Calculated properties

cubic Cl6Cs2S in #225; HSE06+BSE; binding energy of the lowest direct exciton 1.271 eV; energy of the lowest bright exciton 2.392 eV
tetragonal Mg2Rh in #140; DFT-r2SCAN; volume 18.4 Å³ per atom
rhombohedral BaIO6RbSr in #146; DFT-r2SCAN; formation energy -1.84 eV per atom
Sr2Au in Pnnm, -1.2% biaxial strain in the (010) plane; r²SCAN+SOC; computed band gap 0.00 eV
Al3VO4Cl4 in Fmm2, on the lattice of Sc3VO4Cl4; r²SCAN+D3(BJ); magnetic moment 0.17 μB per atom
PdNiAuIn in Pmmm, -3% biaxial strain in the (001) plane; DFT-HSE06; volume 15.1 Å³ per atom
tetragonal ordered BaS0.5Te0.5 in #123; DFT-r2SCAN; volume 38.9 Å³ per atom
tetragonal AgCuSn4 in #123; DFT-HSE06; computed band gap 0.00 eV
tetragonal CuPdZn2 in #123; DFT-r2SCAN; volume 13.3 Å³ per atom
rhombohedral ordered Sn0.6Si0.3Ge0.1 in #160; HISS; computed band gap 0.45 eV
tetragonal AlCaPt2Zr in #119; mBEEF; density of states within about 0.2 eV of the Fermi level 0.724 states/eV per atom
marcasite FeTe2 in Pnnm; DFT-r2SCAN; elastic Debye temperature 372.4 K
tetragonal AlIr2Ti in #139; DFT-PBEsol (remark: without LO-TO splitting); highest zone-center phonon 342 cm⁻¹
A15 GeV3, -1% axial strain in the [001] direction; DFT-HSE06; computed band gap 0.00 eV; vs measured: unstrained GeV3 (Pm-3n): band gap 0 eV (a metal, no gap)
rhombohedral CGe in #166; PET-OMat-S (machine-learned potential); mean lattice thermal conductivity at 300 K 144.7 W/(m K); lattice thermal conductivity across the c axis at 300 K 158.5 W/(m K); lattice thermal conductivity along the c axis at 300 K 117.2 W/(m K); mean lattice thermal conductivity at 300 K with a single isotope of each element 236.3 W/(m K)
orthorhombic Al3Cu2Pt in #65; DFT-PBEsol; formation energy -0.47 eV per atom
hexagonal IrKTe2 in #194; vdW-DF3-opt2; volume 28.2 Å³ per atom
trigonal Al6AsP2Sb3 in #156; DFT-HSE06; volume 25.1 Å³ per atom
triclinic ordered KCaI2.5Br0.5 in #1; PET-OMat-S (machine-learned potential); bulk modulus 12 GPa
monoclinic Al2B4Cr3Mn in #8; DFT-r2SCAN; bulk modulus 248 GPa
orthorhombic ordered Y2Se1.5S1.5 in #26; vdW-DF-C09; computed band gap 0.61 eV
MgTe in F-43m; PET-OMAD-S (machine-learned potential); volume 33.3 Å³ per atom; vs measured: MgTe (P63mc): volume 32.42 Å³/atom (diffraction)
trigonal H6Mg2Sr in #162, (11-20) plane strained biaxially by -2.25%; DFT-r2SCAN (remark: without LO-TO splitting); highest zone-center phonon 1383 cm⁻¹
tetragonal BaBiCaF in #129; PBEsol0; computed smallest direct gap 2.360 eV